DFT results

Nb6Cr5Ni [Immm]
functional: r2SCAN
volume: 14.6 Å³/atom

CuTeAsSe [No. 160]
functional: HSE06
volume: 25.9 Å³/atom

NbSnS4 [C2/m]
functional: r2SCAN+D3(BJ)
volume: 21.7 Å³/atom

HfTiVS6 [P312]
functional: r2SCAN+D3(BJ)
volume: 19.6 Å³/atom

arsenic triselenide (As2Se3) [No. 12], -1% [010] uniaxial strain
functional: HSE06+D3
volume: 24.1 Å³/atom
lab value: unstrained As2Se3 (C2/m): volume = 23.13 Å³/atom (diffraction)

ReFe6Ge6 [No. 191]
functional: PBEsol
volume: 12.7 Å³/atom

hexagonal boron nitride, -3% isotropic strain within the (0001) plane
functional: LDA
volume: 8.0 Å³/atom
lab value: unstrained BN (P63/mmc): volume = 9.04 Å³/atom (diffraction)

Sc2CuAl3 [No. 156]
functional: LDA
volume: 16.8 Å³/atom

SnFI [No. 62]
functional: r2SCAN+rVV10
remark: doubtful: it relaxed to a cell whose proportions differ from the given one's by over 8%
volume: 26.9 Å³/atom

Mo2TaNbAs6 [No. 8], P = 12 GPa
functional: HSE06
volume: 16.5 Å³/atom

Ti2Ru2CoCuAl2 [No. 115], P-4m2 configuration, 33% heteroatomic pairs
functional: r2SCAN+rVV10
volume: 13.2 Å³/atom

Si5Te6 [No. 12]
functional: r2SCAN
volume: 25.3 Å³/atom

PtCu3 [No. 221]
functional: MEAM (force field)
volume: 12.7 Å³/atom

Ba2TaSnO6 [No. 123]
functional: HSE06
volume: 14.5 Å³/atom

CaZn [No. 221]
functional: LAK
volume: 25.3 Å³/atom

CdAl4As2P2S [Pm], -0.75% biaxial strain in the (001) plane
functional: r2SCAN
volume: 22.0 Å³/atom

Mg2SnS2Te [No. 156]
functional: PBEsol
volume: 22.1 Å³/atom

Sc5Sb [No. 65], P = 1 GPa
functional: PBEsol
volume: 22.1 Å³/atom

Cs2K2Mg4Sb3As [No. 107]
functional: LDA
volume: 31.2 Å³/atom

Zr3Pd5 [No. 123], +1.5% [110] uniaxial strain
functional: r2SCAN
volume: 17.7 Å³/atom

ZrOsCoGa [F-43m]
functional: LDA
volume: 14.2 Å³/atom

potassium peroxide (KO) [No. 64], -1.5% [100] uniaxial strain
functional: LDA
volume: 17.3 Å³/atom
lab value: unstrained KO (Cmce): volume = 19.10 Å³/atom (diffraction)

VPtGa [Cmcm]
functional: MACE-MPA-0 (machine-learned potential)
volume: 14.6 Å³/atom

Zr2RuPt3Si4 [No. 115], P = 15 GPa
functional: r2SCAN
volume: 15.0 Å³/atom